Simulation summary

VZr2N3 (I4/mmm) by GGA-PBEsol (remark: not the ground state) => volume per atom 11.0 Å³/atom
rock salt CaTe (Fm-3m), under biaxial strain of +1% in the (001) plane by PBE+D3(BJ) => volume per atom 31.7 Å³/atom [measured: unstrained CaTe (Fm-3m): volume = 31.93 Å³/atom (diffraction)]
TiSi (Fm-3m) by LDA => volume per atom 15.6 Å³/atom
Ti2CGe MAX phase (P63/mmc), at 6 GPa by MACE-MPA-0 (machine-learned potential) => volume per atom 12.9 Å³/atom
YP (Fm-3m) by PET-OMAD-S (machine-learned potential) => volume per atom 22.0 Å³/atom [measured: volume = 22.57 Å³/atom (diffraction)]
c-BAs, under biaxial strain of -1.2% in the (111) plane by GGA-PBEsol => volume per atom 13.3 Å³/atom [measured: unstrained BAs (F-43m): volume = 13.63 Å³/atom (diffraction)]
Na3As-type Li3P, under biaxial strain of +1% in the (11-20) plane by PET-MAD-S 1.6+D3(BJ) (machine-learned potential) => volume per atom 14.4 Å³/atom [measured: unstrained Li3P (P63/mmc): volume = 14.63 Å³/atom (167 K, diffraction)]
hexagonal close-packed Pb by LDA => volume per atom 28.8 Å³/atom [measured: volume = 29.31 Å³/atom (diffraction)]
NaNGeO (R3m) by GGA-PBEsol => volume per atom 17.5 Å³/atom
ScPb3Se4 (Pm-3m) by GGA-PBE => volume per atom 27.9 Å³/atom
VMoSi (F-43m) by PET-OMat-S (machine-learned potential) => volume per atom 17.0 Å³/atom
rock salt MgO, at a pressure of 1.5 GPa by GGA-PBE => volume per atom 9.5 Å³/atom [measured: MgO (Fm-3m) at ambient pressure: volume = 9.34 Å³/atom (diffraction)]